Computed values

According to PBE+D3(BJ), As₂Cl₂GeSi (C2, no. 5) (+0.75% isotropic strain within the (001) plane) has a length of lattice vector a of 7.880 Å, a lattice parameter b of 11.13 Å, a c of 5.153 Å, a density ρ of 3.012 g cm⁻³, an average nearest-neighbor distance of 2.179 Å and a minimum first-shell distance around Cl of 2.093 Å.
At the PBEsol level, L10 FePt (+1% isotropic strain within the (001) plane) shows a length of lattice vector a of 2.713 Å, a c of 3.678 Å, a density ρ of 15.40 g cm⁻³, an average nearest-neighbor distance of 2.657 Å, a minimum first-shell distance around Pt of 2.657 Å and a maximum distance from Pt to its first-shell neighbors of 2.713 Å. In the lab, unstrained FePt (P4/mmm) shows a = 2.722, c = 3.7 Å (diffraction). In the lab, unstrained FePt (tetraferroplatinum, tetragonal, P4/mmm) shows a density of 15.16 g/cm³.